First-principles data

SnInAg (Cm, #8) was studied in PBEsol, where its enthalpy of formation equals 0.04 eV atom⁻¹.
Within PBEsol, MoZr3Si2Ge2 (Pmm2, #25) is found to have a lowest zone-center optical phonon frequency (negative if imaginary) of 46.68 1/cm.
Within LDA, BiSbSe3 (R3m, #160) (at 3 GPa) (remark: without LO-TO splitting) is found to have a highest Γ-point phonon frequency of 203 1/cm.
Within PBEsol, SnNi5 (C2/m, #12) is found to have a lowest zone-center optical phonon frequency (negative if imaginary) of 113.7 1/cm.
Within HSE06, AlLuY2O (P4/mmm, #123) (at 15 GPa) is found to have a calculated VBM–CBM gap of 0.00 eV.
Within PBEsol, chalcopyrite BeGeP2 (remark: doubtful) is found to have a relative permittivity εr (electronic contribution, averaged over directions) of 10.79 and a n_avg (long-wavelength limit, mean over directions) of 3.286.
Within r2SCAN, Ru3CaB2 (P6/mmm, #191) is found to have a density of states within about 0.2 eV of the Fermi energy of 0.961 states/eV per atom, an orientationally averaged unscreened plasma frequency of 4.999 eV, an in-plane Drude plasma frequency of 3.866 eV, a Drude plasma energy ħω_p along the c axis of 6.715 eV, an orientation-averaged ρλ product of 7.525 10⁻¹⁶ Ω m² and an ab-plane ρ × λ of 11.24 10⁻¹⁶ Ω m².
Within BEEF-vdW, Ca3SrS4 (P4/mmm, #123) (-1.5% uniaxial strain along [110]) (remark: without LO-TO splitting) is found to have a highest Γ-point phonon frequency of 279 1/cm.
Al3PSb2 (Imm2, #44) was studied in AM05, where its volume equals 26.1 Å^3/atom.
SrMg2AsP (P-3m1) (2 + 2 superlattice) was studied in r2SCAN, where its directionally averaged hole effective mass (harmonic mean) equals 0.364 m₀.
AuRb2Cl (Fm-3m, #225) was studied in HSEsol (remark: without LO-TO splitting), where its highest Γ-point phonon frequency equals 82 1/cm.
Within LDA, AlNbTi (P6_3/mmc, #194) is found to have a density of states within about 0.2 eV of the Fermi energy of 0.459 states/eV per atom.
Within LDA, RhIr3Mn2Ta2 (Fmmm, #69) is found to have a density of states within about 0.2 eV of the Fermi energy of 0.867 states/eV per atom, a spin polarisation in the vicinity of the Fermi level of -29.17 % and a largest on-site spin moment of 2.525 μ_B.
Within r2SCAN, BAl3Sb4 (R3m) (at 1 GPa) is found to have a density of states within about 0.2 eV of the Fermi energy of 0.028 states/eV per atom.
Within HSE06, yttrium oxide fluoride (F-43m, #216) (on the lattice of LaOF) is found to have a calculated lowest direct bandgap of 6.357 eV. Experiment gives unstrained YOF (R-3m) a band gap of 7.2 eV (powder).
ScPd6Sb (P4/mmm) was studied in r2SCAN, where its density of states within about 0.2 eV of the Fermi energy equals 0.334 states/eV per atom.
HfZnO3 (R3c, #161) was studied in mTASK, where its calculated VBM–CBM gap equals 5.56 eV.
Within OFR2, Pb2AlTaO6 (Fm-3m) (-3% biaxial strain in the (001) plane, other dimensions held) is found to have a calculated VBM–CBM gap of 2.61 eV.
Within PET-MAD-S 1.6+D3(BJ) (machine-learned potential), BiKO2 (C2/c, #15) is found to have a volume of 18.5 Å^3/atom. In the lab, it shows a volume of 18.92 Å³/atom (diffraction).
VTa5 (P4/mmm, #123) was studied in MS-PBEl, where its density of states within about 0.2 eV of the Fermi energy equals 1.434 states/eV per atom.
Within PBEsol+D3(BJ), Ca2Al2Se5 (P-3m1) (+1.5% biaxial strain in the (0001) plane) is found to have a volume of 24.8 Å^3/atom.
Ca3BaSbTe2Cl (Immm, #71) was studied in HSE06, where its calculated VBM–CBM gap equals 1.34 eV.
Within r2SCAN, MoCr3W2 (Amm2, #38) is found to have a lowest zone-center optical phonon frequency (negative if imaginary) of 134.7 1/cm.
Sr2CaZn (P4mm) was studied in SevenNet-0 (machine-learned potential), where its bulk elastic modulus equals 18 GPa.
Within PBEsol, YNiSiN (P4/nmm) is found to have a volume of 13.3 Å^3/atom.
SrCaOTe (P63mc) was studied in HSE06, where its calculated VBM–CBM gap equals 2.28 eV.
HfZr3C4 (Pm-3m) (on the lattice of HfNb3C4) was studied in r2SCAN, where its electrical resistivity at 300 K equals 11.1 uOhm cm.
BeCsBr3 (C2/m, #12) was studied in PBEsol, where its bulk elastic modulus equals 10 GPa.
Pt5Rh (Cmmm, #65) was studied in HSE06, where its density of states within about 0.2 eV of the Fermi energy equals 1.315 states/eV per atom, its GH equals 20.55 GPa, its modulus of elasticity (Hill average) equals 60.15 GPa, its ν_VRH equals 0.464, its polycrystalline longitudinal sound velocity equals 3.898 km/s and its vt (polycrystal) equals 1.012 km/s.
Within PBEsol, Al5GaN4P2 (P3m1, #156) is found to have a GH of 68.30 GPa, a modulus of elasticity (Hill average) of 175.9 GPa, an elastic modulus C11 of 230.2 GPa, an elastic modulus C12 of 84.66 GPa, an elastic modulus C13 of 89.18 GPa and an elastic modulus C33 of 255.8 GPa.
OsYGe3 (I4mm, #107) was studied in PET-OMat-S (machine-learned potential), where its bulk elastic modulus equals 103 GPa.
Within PBEsol, indium(II) sulfide (Pnnm, #58) is found to have a low-frequency dielectric constant of 18.6.